Simulation summary

1. tetragonal Ag₄Ni (I4/mmm, No. 139): EAM (force field) single-crystal elastic constant C44 50.68 GPa, ν_H 0.357, longitudinal wave velocity of the polycrystalline aggregate 3.924 km s⁻¹, transverse acoustic velocity v_T in polycrystalline form 1.852 km s⁻¹, Debye temperature (elastic) 245.6 K
2. alpha-Cr₂Zr, (111) biaxial strain, ε_∥ = +3%, ε_⊥ = 0: PET-OMAD-S (machine-learned potential) E_strain 26.75 meV atom⁻¹, average in-plane stress (σ_xx + σ_yy)/2 (tensile > 0) 9.529 GPa
3. α-Sr2VO4 (I4/mmm), -1.5% biaxial strain in the (001) plane: r²SCAN mean atomic volume 12.9 A^3/atom; vs experiment: unstrained Sr2VO4 (I4/mmm): volume 13.22 Å³/atom (diffraction)
4. L12 FePd₃, -2.4% [110] uniaxial strain: PET-OMat-S (machine-learned potential) E_strain 5.249 meV atom⁻¹, σ_uniaxial (tensile > 0) -4.996 GPa
5. rhombohedral As₆Ga₇Sb (R3m, No. 160), (0001) biaxial strain, ε_∥ = +3%, ε_⊥ = 0: r²SCAN E_strain 20.52 meV atom⁻¹, average in-plane stress (σ_xx + σ_yy)/2 (tensile > 0) 4.441 GPa
6. RhPdAs (P4/nmm), +1.6% uniaxial strain along [100]: r²SCAN c-axis length 6.150 Å, mass density 10.07 g/cc, mean nearest-neighbour (NN) spacing 2.408 Å, shortest Pd nearest-neighbour distance 2.395 Å, maximum distance from Pd to its first-shell neighbors 2.395 Å, average transverse strain -0.531 %
7. rhombohedral I₆KMnSnTl (R3, No. 146), lattice fixed to that of TlAgMnSnI₆: PBEsol net magnetization 0.50 μ_B/atom
8. triclinic C₇H₆ClNO₂ (P-1, No. 2), under an applied pressure of 4.5 GPa: HSE06+D3 m_e* 3.75 mₑ
9. monoclinic KOTl (C2/m, No. 12), +0.8% [100] uniaxial strain: evGW@r2SCAN calculated bandgap energy 2.52 eV
10. tetragonal FeGa₄Ge₂Sc₂ (I4/mmm, No. 139): LDA (remark: doubtful: it includes the strain energy of another functional's geometry) formation enthalpy -0.55 eV/atom
11. orthorhombic Lu₂Pd₆Sc₃Y (Immm, No. 71), +0.5% [001] uniaxial strain: PET-OMat-S (machine-learned potential) E_strain 0.131 meV atom⁻¹, σ_uniaxial (tensile > 0) 0.420 GPa
12. SrCaFeGeO6 (F-43m), on the lattice of SrCaFeSnO6: r²SCAN calculated bandgap energy 0.00 eV
13. hexagonal Se₈Ta₃W (P-6m2, No. 187): rev-vdW-DF2 mean atomic volume 21.8 A^3/atom
14. tetragonal ordered Ta₀.₅Nb₀.₅Sn₂ (I422, No. 97), (110) in-plane biaxial strain of +4.5%: PBEsol mean atomic volume 23.2 A^3/atom
15. rhombohedral F₆Re (R-3, No. 148), under an applied pressure of 2 GPa: r2SCAN+D3(BJ) unit-cell parameter a 4.835 Å, c-axis length 13.03 Å, mass density 5.672 g/cc, mean nearest-neighbour (NN) spacing 1.835 Å, shortest Re nearest-neighbour distance 1.835 Å, maximum distance from Re to its first-shell neighbors 1.835 Å; vs experiment: F6Re (cubic, Im-3m) at ambient pressure: density 4.06 g/cm³ (solid, not liquid)
16. hexagonal C₂GaW₃ (P6₃/mmc, No. 194): PBEsol density of electronic states g(E) within roughly 0.4 eV on either side of the Fermi level 0.596 states/eV per atom
17. rhombohedral IrO₃ (R-3c, No. 167), (11-20) biaxial strain, ε_∥ = +2%, ε_⊥ = 0: r²SCAN density of electronic states g(E) within roughly 0.2 eV on either side of the Fermi level 0.497 states/eV per atom, E_strain 8.097 meV atom⁻¹, average in-plane stress (σ_xx + σ_yy)/2 (tensile > 0) 6.187 GPa
18. monoclinic Al₂Mg₂Tl (P2/m, No. 10): PET-MAD-S 1.6 (machine-learned potential) Voigt–Reuss–Hill shear modulus 14.94 GPa, VRH-averaged elastic modulus E 40.46 GPa, ν_H 0.354, longitudinal wave velocity of the polycrystalline aggregate 3.667 km s⁻¹, transverse acoustic velocity v_T in polycrystalline form 1.745 km s⁻¹, Debye temperature (elastic) 212.6 K
19. Si2H8N2 (P21/c): PBEsol+D3(BJ) calculated E_g^dir 2.701 eV
20. tetragonal CoNNbO (P4/nmm, No. 129): PBEsol+DMFT maximum PM-phase persistent d-shell moment 0.259 Bohr magnetons, maximum instantaneous local moment of a d shell 1.493 Bohr magnetons, quasiparticle mass enhancement 1/Z 1.395
21. TiSn3S6Se2 (C2), +1.6% biaxial strain in the (100) plane: r²SCAN unit-cell parameter a 12.56 Å, lattice parameter b 7.512 Å, c-axis length 7.509 Å, mass density 4.321 g/cc, mean nearest-neighbour (NN) spacing 2.521 Å, shortest S nearest-neighbour distance 2.400 Å
22. rhombohedral Co₂Ga₄IrPd (R-3m, No. 166): MACE-MPA-0 (machine-learned potential) lowest zone-centre optic mode frequency (negative when imaginary) 59.02 cm-1
23. rhombohedral Al₈CaY₃ (R3m, No. 160): r²SCAN mean atomic volume 20.4 A^3/atom
24. monoclinic Al₂F₃ (C2/m, No. 12): PBEsol calculated bandgap energy 0.00 eV
25. M'-LuTaO4 (P2/c), +1.5% biaxial strain in the (010) plane: r²SCAN unit-cell parameter a 5.144 Å, lattice parameter b 5.333 Å, c-axis length 5.330 Å, mass density 9.592 g/cc, mean nearest-neighbour (NN) spacing 1.983 Å, shortest O nearest-neighbour distance 1.879 Å; vs experiment: LuTaO4 (M'-type fergusonite, P2/a, P2/c): a = 5.237, b = 5.424, c = 5.058 Å (ceramic, P2/a setting, powder XRD, on the paper's own axes); unstrained LuTaO4 (phase not stated): density 9.75 g/cm³
26. PtNi7 (Cmmm): PBEsol density of electronic states g(E) within roughly 0.2 eV on either side of the Fermi level 1.604 states/eV per atom, near-E_F spin polarization -76.41 %, maximum spin magnetic moment on a single atom 0.658 Bohr magnetons
27. Co4Ni5Pt (Amm2): PET-OMat-S (machine-learned potential) formation enthalpy -0.03 eV/atom
28. monoclinic Ag₂SSnTe₃Zn (Cm, No. 8), (001) in-plane biaxial strain of -2%: PBEsol R(589 nm) 30.57 %, n at 589 nm 3.230, absorption index k at 589 nm 0.846, n at 193 nm 1.440, absorption index k at 193 nm 2.087
29. tetragonal ordered MnIr₂Ga₀.₅Al₀.₅ (P4/mmm, No. 123): MACE-MPA-0 (machine-learned potential) Voigt–Reuss–Hill shear modulus 77.31 GPa, VRH-averaged elastic modulus E 209.7 GPa, single-crystal elastic constant C11 390.5 GPa, single-crystal elastic constant C12 115.4 GPa, single-crystal elastic constant C13 222.3 GPa, single-crystal elastic constant C33 282.4 GPa
30. CsCN5O2 (Cc), on the lattice of RbCN5O2: PBEsol calculated E_g^dir 2.751 eV
31. monoclinic AgNi₃Pt₂ (Cm, No. 8): PBEsol net magnetization 0.41 μ_B/atom
32. MnZn (P4/mmm), on the lattice of MnAl: PBEsol single-crystal elastic constant C12 55.68 GPa, single-crystal elastic constant C13 113.3 GPa, single-crystal elastic constant C33 136.8 GPa, single-crystal elastic constant C44 117.7 GPa, maximum spin magnetic moment on a single atom 2.868 Bohr magnetons, ν_H 0.306; vs experiment: unstrained Mn0.50Zn0.50 (alloy, β1, CsCl type, Pm-3m): ordered moment 3.4 μB (for Mn, canted, total Mn moment, neutron diffraction)